Calculated properties

Q: What does r2SCAN meta-GGA give for CaTa2O6 (space group C2/m)?
A: The a is 9.977 Å, the lattice parameter b is 3.817 Å, the unit-cell parameter c is 7.241 Å, the density is 6.680 g/cm^3, the mean NN distance is 1.923 Å and the β angle of the conventional unit cell is 116.1 deg.

Q: What does r2SCAN meta-GGA give for AlFe (space group Imma) (biaxially strained by +1% in the (001) plane)?
A: The a is 3.165 Å, the lattice parameter b is 4.052 Å, the unit-cell parameter c is 8.048 Å, the density is 5.330 g/cm^3, the mean NN distance is 2.487 Å and the shortest center-to-vertex distance in the Fe coordination polyhedron is 2.402 Å.
Experimentally, unstrained AlFe (Pm-3m) has a density of 5.56 g/cm³.

Q: What does DFT (PBEsol) give for InB₃As₄ (space group P-4m2)?
A: The a is 3.533 Å, the unit-cell parameter c is 10.59 Å, the density is 5.614 g/cm^3 and the mean NN distance is 2.159 Å.

Q: What does r2SCAN meta-GGA give for Ga₂STe₂ (space group Imm2) (under an applied pressure of 4 GPa)?
A: The a is 4.033 Å, the lattice parameter b is 11.78 Å, the unit-cell parameter c is 5.487 Å, the density is 5.435 g/cm^3, the mean NN distance is 2.367 Å and the shortest center-to-vertex distance in the Te coordination polyhedron is 2.600 Å.

Q: What does r2SCAN meta-GGA give for HgScAu2Si2 (space group P-6m2) (+1.5% biaxial strain in the (0001) plane)?
A: The a is 4.291 Å, the unit-cell parameter c is 7.055 Å, the density is 10.27 g/cm^3, the mean NN distance is 2.657 Å, the shortest center-to-vertex distance in the Si coordination polyhedron is 2.539 Å and the longest Si bond length in the first coordination shell is 2.790 Å.

Q: What does DFT (PBEsol) give for Ba3Bi2 (space group P-3m1)?
A: The a is 5.931 Å, the unit-cell parameter c is 7.323 Å, the density is 6.178 g/cm^3, the mean NN distance is 3.544 Å and the avg. distance from Ba to its 11 NNs is 3.935 Å.

Task: estimate the r2SCAN meta-GGA result for GaRuSr₂ (space group R3m) (biaxially strained by -0.75% in the (0001) plane).
Answer: a 4.240 Å, unit-cell parameter c 25.17 Å, density 4.399 g/cm^3, mean NN distance 2.847 Å, shortest center-to-vertex distance in the Ru coordination polyhedron 2.448 Å and longest Ru bond length in the first coordination shell 2.448 Å

Task: estimate the r2SCAN meta-GGA result for zinc-blende AlSb.
Answer: a 6.184 Å, density 4.178 g/cm^3, mean NN distance 2.678 Å, shortest center-to-vertex distance in the Al coordination polyhedron 2.678 Å and longest Al bond length in the first coordination shell 2.678 Å
Experimentally, it has a = 6.136 Å (sphalerite, 298 K) and a density of 4.22 g/cm³ (zincblende).

Q: What does r2SCAN meta-GGA give for Al₂Sc₅N₇ (space group R-3m) (biaxially strained by +1.5% in the (0001) plane)?
A: The a is 3.147 Å, the unit-cell parameter c is 52.60 Å, the density is 4.160 g/cm^3, the mean NN distance is 2.193 Å, the shortest center-to-vertex distance in the Al coordination polyhedron is 2.136 Å and the longest Al bond length in the first coordination shell is 2.136 Å.

Task: estimate the DFT (PBEsol) result for YSc2S3 (space group P-3m1).
Answer: a 3.712 Å, unit-cell parameter c 9.116 Å, density 4.199 g/cm^3 and mean NN distance 2.605 Å

Q: What does r2SCAN+D3(BJ) give for ordered In₀.₅Ga₀.₅S₀.₅Se₀.₅ (space group R3m)?
A: The a is 3.798 Å, the unit-cell parameter c is 48.67 Å, the density is 4.845 g/cm^3 and the mean NN distance is 2.492 Å.

Task: estimate the HSE06 hybrid DFT result for NiMgO₂ (space group Pmmm) (-1.5% uniaxial strain parallel to [001]).
Answer: a 2.969 Å, lattice parameter b 2.971 Å, unit-cell parameter c 4.113 Å, density 5.264 g/cm^3, mean NN distance 2.057 Å and shortest center-to-vertex distance in the Mg coordination polyhedron 2.057 Å

Task: estimate the r2SCAN meta-GGA result for SnTiHfO₆ (space group P312).
Answer: a 5.166 Å, unit-cell parameter c 4.457 Å, density 7.109 g/cm^3, mean NN distance 1.994 Å, shortest center-to-vertex distance in the Sn coordination polyhedron 2.094 Å and longest Sn bond length in the first coordination shell 2.094 Å

Task: estimate the HSE06 hybrid DFT result for Mn₂SrBa₂O₈ (space group R-3m) (biaxially strained by -1.5% in the (0001) plane).
Answer: a 5.601 Å, unit-cell parameter c 21.29 Å, density 5.170 g/cm^3, mean NN distance 1.878 Å, shortest center-to-vertex distance in the Ba coordination polyhedron 2.541 Å and longest Ba bond length in the first coordination shell 2.872 Å

Q: What does r2SCAN meta-GGA give for AlBP₂ (space group P-4m2) (-0.5% uniaxial strain parallel to [110])?
A: The a is 3.481 Å, the unit-cell parameter c is 5.216 Å, the density is 2.620 g/cm^3, the mean NN distance is 2.118 Å, the shortest center-to-vertex distance in the Al coordination polyhedron is 2.309 Å and the longest Al bond length in the first coordination shell is 2.309 Å.

Q: What does r2SCAN meta-GGA give for ordered Sn₀.₂Ge₀.₄Si₀.₄ (space group R3m)?
A: The a is 4.075 Å, the unit-cell parameter c is 49.99 Å, the density is 4.437 g/cm^3 and the mean NN distance is 2.442 Å.

Task: estimate the DFT (PBEsol) result for FeO₂ (space group P4₂nm).
Answer: a 4.291 Å, unit-cell parameter c 2.817 Å, density 5.624 g/cm^3, mean NN distance 1.828 Å, shortest center-to-vertex distance in the O coordination polyhedron 1.828 Å and longest O bond length in the first coordination shell 1.859 Å

Task: estimate the HSE06 hybrid DFT result for SrTe (space group P6₃/mmc).
Answer: a 4.655 Å, unit-cell parameter c 8.099 Å, density 4.703 g/cm^3, mean NN distance 3.365 Å, shortest center-to-vertex distance in the Te coordination polyhedron 3.365 Å and longest Te bond length in the first coordination shell 3.365 Å
As measured, SrTe (rock-salt, Fm-3m) has a density of 4.83 g/cm³.

Task: estimate the r2SCAN+D3(BJ) result for orthorhombic SiS₂ (-1.5% uniaxial strain parallel to [010]).
Answer: a 5.550 Å, lattice parameter b 9.436 Å, unit-cell parameter c 5.516 Å, density 2.120 g/cm^3, mean NN distance 2.129 Å and shortest center-to-vertex distance in the S coordination polyhedron 2.129 Å
In experiments on SiS2 (Ibam), a = 5.564 Å (structure determination, on the paper's own axes). In experiments on unstrained SiS2 (Ibam), the density is 2020 kg/m³ (298 K).

Q: What does r2SCAN meta-GGA give for BaSrAg2S2Se (space group Cm)?
A: The a is 14.75 Å, the lattice parameter b is 4.401 Å, the unit-cell parameter c is 6.122 Å, the density is 5.135 g/cm^3, the mean NN distance is 2.702 Å and the β angle of the conventional unit cell is 108.2 deg.

Task: estimate the r2SCAN meta-GGA result for BaZnTe2O7 (space group Ama2) (at 5 GPa).
Answer: a 5.523 Å, lattice parameter b 14.82 Å, unit-cell parameter c 7.242 Å, density 6.386 g/cm^3, mean NN distance 1.977 Å and shortest center-to-vertex distance in the Ba coordination polyhedron 2.736 Å
Experiment gives BaZnTe2O7 (Ama2) a = 5.55, b = 15.316, c = 7.31 Å (296 K, diffraction, on the paper's own axes).

Task: estimate the r2SCAN meta-GGA result for Al₃Ni₂Co (space group P-3m1).
Answer: a 4.033 Å, unit-cell parameter c 4.942 Å, density 6.136 g/cm^3 and mean NN distance 2.450 Å

Q: What does r2SCAN meta-GGA give for NbAlBa₂O₆ (space group Fm-3m)?
A: The a is 7.976 Å, the density is 6.422 g/cm^3, the mean NN distance is 2.148 Å, the shortest center-to-vertex distance in the Al coordination polyhedron is 1.975 Å and the longest Al bond length in the first coordination shell is 1.975 Å.

Task: estimate the r2SCAN+D3(BJ) result for Al2NP (space group R3m) (-3.6% biaxial strain in the (0001) plane).
Answer: a 3.319 Å, unit-cell parameter c 17.60 Å, density 2.936 g/cm^3, mean NN distance 1.996 Å, shortest center-to-vertex distance in the P coordination polyhedron 2.215 Å and longest P bond length in the first coordination shell 2.323 Å